Calculated properties

At the PET-OMat-S (machine-learned potential) level, OsSe4 (space group No. 12) shows a V/N of 22 Å³/atom.
At the BEEF-vdW level, Ti2Pt6B (space group No. 225) shows a V/N of 15 Å³/atom.
According to DFT-LDA, CdPbPSb (space group No. 24) (same cell size and shape as CdPbAsSb) has a density of states within about 0.2 eV of the Fermi energy of 0.136 states/eV per atom.
At the rSCAN level, Sr2AgBi (space group No. 225) (remark: doubtful: it includes the strain energy of another functional's geometry) shows a formation energy from the elements of -0.7 eV/atom.
According to r²SCAN, CsClF2 (space group No. 166) has a CBM effective mass of 1.64 m₀.
According to HSE, MgZrGa6 (space group No. 12) (ordered C2/m structure) (remark: doubtful: it includes the strain energy of another functional's geometry) has an E − E(P4/mmm ordering) of -1.110 meV per atom.
At the GGA-PBEsol level, Ba2Au4Sn2SeS5Te2 (space group No. 1) (same cell size and shape as Ba2Ag4Sn2SeS5Te2) shows a CBM effective mass of 0.35 m₀.
According to PET-OMat-S (machine-learned potential), W10O29 (space group P2/m) (+1.2% shear strain between [001] and [010]) has a strain energy of 0.430 meV per atom and a shear stress of 0.778 GPa.
According to revTPSS, K2MoOCl5 (potassium oxopentachloromolybdate(V)) (space group No. 107) (-3% [100] uniaxial strain) has a highest spin moment of any atom of 0.840 μ_B.
At the HSE06+D3(BJ) level, C4H8N10O8 (space group No. 2) (remark: doubtful) shows a CBM effective mass of 4.06 m₀.
At the PBEsol+D3(BJ) level, Rb2KCu3As2 (space group R-3m) shows a CBM effective mass of 0.46 m₀.
According to GGA-PBEsol, Cr4Al11 (space group No. 2) (+3.6% axial strain along [100] at fixed cross-section) has a magnetic moment per atom of 0.3 Bohr magnetons per atom.
At the r²SCAN level, CoPt5Zn4 (space group No. 123) (biaxially strained by +0.5% in the (001) plane) shows a lattice parameter a of 2.833 Å, a c of 17.51 Å, a volumetric mass density of 15.31 g/cm^3, a mean nearest-neighbour distance of 2.657 Å, a shortest bond length from Pt to its first coordination sphere of 2.641 Å and a maximum first-shell bond length around platinum of 2.833 Å.
At the AM05 level, C15 yttrium dialuminide shows a calculated bandgap energy of 0.0 eV. Experiment gives it a band gap of 0 eV (a metal, no gap).
According to sX-LDA, Na2InGaTe4 (space group No. 38) (remark: doubtful) has a direction-averaged hole mass mh (harmonic mean) of 1.046 m₀.
According to HSE06+BSE, PbFBr (space group No. 63) (initialized in the P21/m phase) has a lowest direct exciton binding energy of 0.651 eV, a first bright exciton energy EX of 3.128 eV and a n(589 nm) with excitonic effects of 2.570.
According to HSE, Cs4AuH3 (space group No. 69) (ordered Fmmm structure) has a V/N of 38 Å³/atom.
According to r²SCAN, In6AlAs7 (space group R3m) has a V/N of 28 Å³/atom.
According to PET-OMAD-S (machine-learned potential), Cd3Se2Te (space group No. 157) has a formation energy from the elements of -0.5 eV/atom.
According to GGA-PBEsol, VNiAs (space group No. 62) has a density of states within about 0.4 eV of the Fermi energy of 0.891 states/eV per atom.
According to mTASK, CsKTeSe (space group No. 156) (+2.4% axial strain along [11-20] at fixed cross-section) has a calculated Eg^dir of 2.315 eV.
According to mTASK, Na2PtC6N6 (space group P-31m) (+1.5% biaxial strain in the (0001) plane) (remark: doubtful) has a CBM effective mass of 4.68 m₀.
At the HSE level, Y3Fe3Sn (space group No. 63) shows a calculated bandgap energy of 0.0 eV.
According to HSE06+D3(BJ), Ca2CrO3I (space group P4/nmm) (remark: doubtful) has a direction-averaged hole mass mh (harmonic mean) of 1.413 m₀.
At the r²SCAN level, SrAuSn2Ge (space group No. 107) shows a volumetric mass density of 7.755 g/cm^3, a mean nearest-neighbour distance of 2.845 Å, a lattice parameter a of 4.835 Å, a c of 10.89 Å and a Sn-site bond length averaged over the 8 nearest neighbours of 3.123 Å.
According to HSE, Sc4SiGeTe2 (space group No. 10) has a density of states within about 0.2 eV of the Fermi energy of 0.098 states/eV per atom.
At the DFT-LDA level, LiGeBiTe3 (space group No. 156) (remark: doubtful) shows a static relative permittivity of 96.
According to GGA-PBEsol, La4Rh4InPb (space group No. 12) (same cell size and shape as La4Rh4InGa) has a calculated bandgap energy of 0.0 eV.
According to r²SCAN, monoclinic Cu2GeS3 (space group Cc) has a calculated bandgap energy of 0.4 eV. Measurements on it find a band gap of 1.59 eV (exciton photoluminescence).
At the r²SCAN level, Mg2ZrPbO6 (space group No. 146) (biaxially strained by +1% in the (0001) plane) (remark: doubtful) shows a direction-averaged hole mass mh (harmonic mean) of 2.149 m₀.
At the HSE level, Hf3SSe2Te3 (space group No. 156) (remark: doubtful: it includes the strain energy of another functional's geometry) shows a formation energy from the elements of -1.3 eV/atom.
At the SevenNet-l3i5 (machine-learned potential) level, HfZrGe2O8 (space group No. 111) (remark: without LO-TO splitting) shows a highest phonon wavenumber at q = 0 (without LO–TO splitting) of 812 cm-1.